DFT results

monoclinic MgNiO2 [No. 6]; r2SCAN+U; volume 12 Å³ per atom
Ca3Al2P4 [C2/c]; r²SCAN; volume 22 Å³ per atom
tetragonal GeIn2P4Zn [No. 121]; r2SCAN+rVV10; volume 23 Å³ per atom
hexagonal AlCo3Ta2 [No. 194]; r²SCAN; volume 13 Å³ per atom
V4WMo3O22 [Cc]; r²SCAN; volume 13 Å³ per atom
monoclinic cadmium monosulfide [No. 12]; r2SCAN+rVV10; volume 26 Å³ per atom; vs expt.: CdS (F-43m): volume 24.81 Å³/atom (diffraction)
rhombohedral Bi17Se4 [No. 166]; r2SCAN+D4; volume 34 Å³ per atom
rhombohedral C2CuN4Sm [No. 166]; r²SCAN; volume 17 Å³ per atom
triclinic CuH4MgO4 [No. 2]; r2SCAN+U+rVV10; volume 8 Å³ per atom
tetragonal In3N2Ni7Pt4Zn2 [No. 123]; r²SCAN; volume 13 Å³ per atom
trigonal Ba8O48RuTa15 [No. 149]; r²SCAN; volume 16 Å³ per atom
orthorhombic O2P [No. 62]; HSE06+D3; volume 12 Å³ per atom
NiPd15BeBi7 [P1]; r²SCAN; volume 18 Å³ per atom
rhombohedral As2La4RbTe3 [No. 160]; r²SCAN; volume 35 Å³ per atom
trigonal As3BiO9 [No. 164]; r²SCAN; volume 12 Å³ per atom
orthorhombic AlBePd39Sc7Sn8 [No. 44]; r²SCAN; volume 17 Å³ per atom